1. ordered MoS₁.₂₅Se₀.₇₅ in P3m1: GFN1-xTB (tight binding) (remark: doubtful: it relaxed to a cell whose proportions differ from the given one's by over 8%) cell volume per atom 19 Å³/atom
2. insoluble anhydrite (anhydrous calcium sulfate), +1.6% strain applied along the [100] axis: mBJ (remark: doubtful) hole eff. mass (directional harmonic avg.) 5.545 m₀
3. Cd₅S₂SeTe₂ in I-4m2: Stillinger-Weber (force field) cell volume per atom 29 Å³/atom
4. Al3As2Bi in P3m1: DFT-PBE (remark: without LO-TO splitting) highest phonon wavenumber at q = 0 (without LO–TO splitting) 346 cm-1
5. AlB3As4 in P-43m, -4.5% biaxial strain in the (001) plane: DFT-PBEsol calculated density 4.993 g cm⁻³, average nearest-neighbour interatomic distance 2.109 Å, shortest bond length from Al to its first coordination sphere 2.284 Å, distance from Al to its farthest first-shell neighbor 2.284 Å, strain along the (001) plane normal 3.106 %
6. MgCr2O4 in I41/amd: PBEsol+U largest single-site spin moment (m_max) 2.767 μ_B; vs expt.: ordered moment 1.63 μB (for Cr, neutron powder diffraction)
7. ordered Ta₀.₅Nb₀.₅C in C2/m: DFT (r2SCAN) enthalpy of formation -0.7 eV/atom
8. AuMn in Pm-3m: DFT-PBE (remark: not the ground state) density of states within about 0.2 eV of the Fermi energy 0.521 states/eV per atom, avg. Fermi velocity vF 7.261 10⁵ m/s, electron spin polarization in an energy window around EF -37.99 %, largest single-site spin moment (m_max) 4.283 μ_B; vs expt.: AuMn (distorted CsCl type, P4/mmm): ordered moment 3.5 μB (for Mn)